Simulation summary

| Formula | Symmetry | System | Theory | Result | experiment |
|---|---|---|---|---|---|
| Al3Ni2Ru4Ti2Si | I4mm, #107 | -3% isotropic strain within the (001) plane | r2SCAN meta-GGA | lattice parameter along the a axis 4.141 Å; c 17.64 Å; calculated density 7.974 g cm⁻³; mean nearest-neighbour distance 2.504 Å; minimum first-shell distance around Al 2.484 Å; distance from Al to its farthest first-shell neighbor 3.068 Å | - |
| Mo2GaC MAX phase | P63/mmc | - | r2SCAN meta-GGA | lattice parameter along the a axis 3.063 Å; c 13.07 Å; calculated density 8.556 g cm⁻³; mean nearest-neighbour distance 2.275 Å; minimum first-shell distance around Ga 2.749 Å; distance from Ga to its farthest first-shell neighbor 3.063 Å | a = 3.01, c = 13.18 Å (powder), density 8.79 g/cm³ (theoretical density from lattice parameters) |
| VNb2Ta3As3P3 | C2, #5 | +4.5% [001] uniaxial strain | r2SCAN meta-GGA | lattice parameter along the a axis 4.772 Å; lattice constant b 11.36 Å; c 7.860 Å; calculated density 9.109 g cm⁻³; mean nearest-neighbour distance 2.535 Å; minimum first-shell distance around As 2.547 Å | - |
| Ge5SnS5Se | P3m1, #156 | - | DFT (PBEsol) | lattice parameter along the a axis 3.824 Å; c 19.34 Å; calculated density 4.890 g cm⁻³; mean nearest-neighbour distance 2.614 Å; minimum first-shell distance around Sn 2.724 Å; distance from Sn to its farthest first-shell neighbor 2.724 Å | - |
| Ru5Nb3Ti2 | P4/mmm, #123 | - | r2SCAN meta-GGA | lattice parameter along the a axis 3.080 Å; c 16.02 Å; calculated density 9.613 g cm⁻³; mean nearest-neighbour distance 2.685 Å; minimum first-shell distance around Ru 2.645 Å; distance from Ru to its farthest first-shell neighbor 3.336 Å | - |
| Zn4SeSTe2 | Aem2, #39 | - | DFT (PBEsol) | lattice parameter along the a axis 8.190 Å; lattice constant b 8.186 Å; c 11.51 Å; calculated density 5.401 g cm⁻³; mean nearest-neighbour distance 2.421 Å | - |
| MoWS4 | - | nanosheet | r2SCAN meta-GGA | lattice parameter along the a axis 5.515 Å; lattice constant b 6.369 Å; mean nearest-neighbour distance 2.405 Å; thickness t measured between outermost atomic centres 3.113 Å | - |
| Al3InZn2O8 | Cm, #8 | - | r2SCAN meta-GGA | lattice parameter along the a axis 17.05 Å; lattice constant b 3.142 Å; c 5.488 Å; calculated density 5.166 g cm⁻³; mean nearest-neighbour distance 1.908 Å; conventional-cell β 96.51 ° | - |
| Ni5Ru | Amm2, #38 | - | DFT (PBEsol) | lattice parameter along the a axis 4.059 Å; lattice constant b 2.501 Å; c 12.98 Å; calculated density 9.943 g cm⁻³; mean nearest-neighbour distance 2.465 Å; minimum first-shell distance around Ni 2.449 Å | - |
| MnNaO2 | P2/c, #13 | -1.5% [001] uniaxial strain | DFT (PBEsol) | lattice parameter along the a axis 2.831 Å; lattice constant b 6.309 Å; c 5.456 Å; calculated density 4.329 g cm⁻³; mean nearest-neighbour distance 2.015 Å; minimum first-shell distance around Mn 1.904 Å | unstrained MnNaO2 (β, Pmmn): density 4.2 g/cm³ |
| Bi2O2Se | I4/mmm | - | HSE06 hybrid DFT | lattice parameter along the a axis 3.875 Å; c 12.24 Å; calculated density 9.553 g cm⁻³; mean nearest-neighbour distance 2.503 Å; minimum first-shell distance around Se 3.283 Å; distance from Se to its farthest first-shell neighbor 3.875 Å | a = 3.88, c = 12.16 Å (tetragonal layered) |
| Sn2InAg9 | P-6m2, #187 | - | r2SCAN meta-GGA | lattice parameter along the a axis 3.071 Å; c 28.36 Å; calculated density 9.482 g cm⁻³; mean nearest-neighbour distance 2.911 Å; minimum first-shell distance around Sn 3.059 Å; distance from Sn to its farthest first-shell neighbor 3.071 Å | - |